## caesium lead fluoride (CsPbF$_{3}$) (Amm2)
HSE06 results
computed E$_{gap}$: 4.37 eV

## Na$_{2}$CaTi$_{3}$W$_{3}$FeCo$_{5}$As$_{9}$ (P31m)
r²SCAN results
crystallographic density D$_{x}$: 7.25 g/cm3
decomposition energy ΔE$_{d}$ (compound minus competing phases): 41 meV/atom
E$_{coh}$ per atom: 4.56 eV/atom

## vaterite-type gadolinium orthoborate (C2/c)
r²SCAN results
bulk modulus: 171 GPa
measured: GdBO3 (monoclinic pseudo-vaterite, C2/c): bulk modulus = 170 GPa (nanostructure, 300 K, synchrotron powder XRD in diamond anvil cell)

## W$_{5}$PtC$_{4}$ (P$\bar{6}$m2)
r²SCAN results
ΔH$_{f}$: -0.10 eV/atom

## BaAu$_{2}$Bi$_{2}$ (I4/mmm)
r2SCAN+rVV10 results
elastic shear modulus: 14 GPa
Young's modulus: 40 GPa

## Sr$_{3}$LaCo$_{2}$H$_{12}$ (Pn$\bar{3}$m), wavelength: 555, thickness: 200
r2SCAN, for the best-conducting or the mean polarisation results
remark: above a zero of ε1 at 0.92 eV that is too damped to count
lowest plasmon excitation energy (polarization-averaged or polarized along the best-conducting direction): 11.63 eV

## TiTa$_{3}$ (R3m)
r²SCAN results
crystallographic density D$_{x}$: 13.77 g/cm3
decomposition energy ΔE$_{d}$ (compound minus competing phases): 42 meV/atom
E$_{coh}$ per atom: 7.10 eV/atom
DOS at E$_{F}$: 1.25 per eV per atom

## NaTmF$_{4}$ (P3)
r²SCAN results
remark: 4f moments left out
total magnetic moment per atom: 0.00 μB/atom

## carborundum (SiC) (Pbam)
HSEsol results
computed E$_{gap}$: 3.23 eV
measured: SiC (3C): band gap = 2.3 eV (indirect; same value listed for 0 K and room temperature)

## HfTe$_{2}$O$_{6}$ (C2/m)
r²SCAN results
total magnetic moment per atom: 0.00 μB/atom

## CdAs2O6 (P-31m), temperature: 300
Boltzmann equation in PET-MAD, on a structure that the potential relaxed and DFT didn't results
relative weight of the Wigner coherence term in κ$_{lat}$ at 300 K (BTE with an ML interatomic potential): 3.16 %
MLIP-BTE ratio of four-phonon to total scattering for heat-conducting modes at T = 300 K: 5.9 %
κ-weighted median phonon MFP (MLIP, BTE, 300 K): 27.6 nm
aa component of the lattice thermal conductivity tensor at 300 K (phonon Boltzmann equation, ML interatomic potential): 14.50 W/mK
lattice thermal conductivity κ$_{b}$ at 300 K from BTE calculations with an ML potential: 14.50 W/mK
c-axis κ$_{lat}$ at 300 K from Boltzmann transport with a machine-learned force field: 7.19 W/mK

## Ba$_{2}$Ge (Fm$\bar{3}$m), temperature: 300
r²SCAN results
lattice thermal conductivity along the most conductive direction at 300 K (BTE, r2SCAN): 2.24 W/mK
κ$_{L}$ (avg., isotopically pure, 300 K, r2SCAN-BTE): 2.25 W/mK
relative weight of four-phonon processes in the scattering of heat-conducting phonons at 300 K (r2SCAN Boltzmann transport): 9.9 %
phonon mean-free-path at a normalised accumulated thermal conductivity of 0.5 at 300 K (Peierls–Boltzmann equation, r²SCAN): 32.7 nm
lattice thermal conductivity along the a axis at 300 K from the Boltzmann transport equation with r2SCAN: 2.24 W/mK
phonon thermal conductivity along b at 300 K from r²SCAN Boltzmann transport calculations: 2.24 W/mK

## ordered SnSe$_{0.8}$S$_{0.2}$ (R3m)
HSE06 results
computed smallest direct gap: 0.25 eV

## TiRhBi (F-43m), temperature: 600, carriers: electrons, doping: 19
r²SCAN results
AMSET electron mobility along the second-best axis at 600 K: 7 cm²/(V s)
ratio of POP to total scattering rate for electrons in the pristine crystal at T = 600 K: 85 %
polar optical phonon scattering rate of electrons in the pure crystal at 600 K: 79.0 per ps
μ$_{n}$ from AMSET at 600 K and 10¹⁹ electrons/cm³: 7 cm²/(V s)
electron conductivity σ$_{n}$ at 600 K (10¹⁹ electrons/cm³, AMSET): 11 S/cm
AMSET power factor at 600 K and optimal electron doping along the most favourable axis: 40.3 μW/(cm K²)

## BaIn$_{2}$O$_{4}$ (P2$_{1}$/c)
HSE06 results
computed E$_{gap}$: 2.74 eV
measured: band gap = 2.8 eV (monoclinic, powder, diffuse reflectance)

## KBa$_{3}$Ta$_{4}$O$_{12}$ (Im$\bar{3}$m)
r²SCAN results
polarization contrast in reflectance at 633 nm: 0 points
redness minus yellowness (a* − b*): 20